Calculated properties

When LiSb2NbO6 (P4mm) is calculated with PBE+D3(BJ), the average volume per atom is 14.4 Å³/atom.
When W4CrN5 (I4/m) (at 3 GPa) is calculated with DFT-r2SCAN, the average volume per atom is 10.0 Å³/atom.
As measured, unstrained Si3N4 (P63/m) has a volume of 10.39 Å³/atom (200 K, diffraction). We ran GFN1-xTB (tight binding) on willemite-II Si3N4 (-1.5% uniaxial strain along [111]) and found that its average volume per atom is 10.3 Å³/atom.
When HfZrO4 (P-4m2) (at 6 GPa) is calculated with PET-OMat-S (machine-learned potential), the average volume per atom is 11.0 Å³/atom.
When La2PbSnO6 (R-3) (+2% biaxial strain in the (0001) plane) is calculated with DFT (LDA), the average volume per atom is 15.7 Å³/atom.
When Cu4SnSiO8 (P2/m) is calculated with DFT-PBEsol, the average volume per atom is 10.1 Å³/atom.
When GaAl2P3 (I-4m2) (-2% biaxial strain in the (100) plane) is calculated with MACE-MPA-0 (machine-learned potential), the average volume per atom is 20.3 Å³/atom.
We ran MACE-MPA-0 (machine-learned potential) on RbAg3O2 (P-3m1) and found that its average volume per atom is 25.0 Å³/atom.
In experiments on unstrained Re (P63/mmc), the volume is 14.71 Å³/atom (diffraction). We ran DFT-PBE on hcp Re (P63/mmc) (+0.8% uniaxial strain along [1-100]) and found that its average volume per atom is 15.0 Å³/atom.
When BaSr2Ti3O9 (P-3m1) (+0.75% biaxial strain in the (0001) plane) is calculated with DFT-r2SCAN, the average volume per atom is 12.4 Å³/atom.
We ran PET-MAD-S 1.6 (machine-learned potential) on SiGe7 (Amm2) and found that its average volume per atom is 22.5 Å³/atom.
When TaNBr (Cmmm) (at 8 GPa) is calculated with DFT-PBE, the average volume per atom is 16.5 Å³/atom.
We ran DFT-PBEsol on Fe4CoPt5 (P4/mmm) (-2.25% uniaxial strain along [100]) and found that its average volume per atom is 13.2 Å³/atom.
When Ni7Pd (Fm-3m) is calculated with DFT-PBEsol, the average volume per atom is 11.0 Å³/atom.
In the lab, MoO3 (Pnma) shows a volume of 12.69 Å³/atom (diffraction). When alpha-MoO3 (Pnma) is calculated with DFT (LDA), the average volume per atom is 11.9 Å³/atom.
We ran MACE-MPA-0 (machine-learned potential) on Cs2InYBr6 (Fm-3m) and found that its average volume per atom is 43.9 Å³/atom.
When In3Ga2Al3N8 (P3m1) (-2.4% uniaxial strain along [11-20]) is calculated with DFT-PBE, the average volume per atom is 12.7 Å³/atom.
When Nb2CN (Fd-3m) is calculated with DFT-PBEsol, the average volume per atom is 10.8 Å³/atom.
When Sr2HfZrO6 (I4/m) is calculated with DFT-PBEsol, the average volume per atom is 13.6 Å³/atom.
We ran DFT-PBE on B2 CoAl (Pm-3m) and found that its average volume per atom is 11.6 Å³/atom.
When SnSi5Ge6 (P3m1) (-1.5% biaxial strain in the (0001) plane) is calculated with SevenNet-l3i5 (machine-learned potential), the average volume per atom is 22.8 Å³/atom.
We ran rev-vdW-DF2 on MoSeTe (P-3m1) (+1% biaxial strain in the (0001) plane) and found that its average volume per atom is 23.3 Å³/atom.
Experimentally, unstrained Na2S (Fm-3m) has a volume of 23.39 Å³/atom (diffraction). When antifluorite Na2S (+0.5% biaxial strain in the (001) plane) is calculated with PBE+D3(BJ), the average volume per atom is 22.4 Å³/atom.
We ran DFT-PBEsol on Zr5CN4 (R-3m) (+1.6% biaxial strain in the (10-10) plane) and found that its average volume per atom is 12.2 Å³/atom.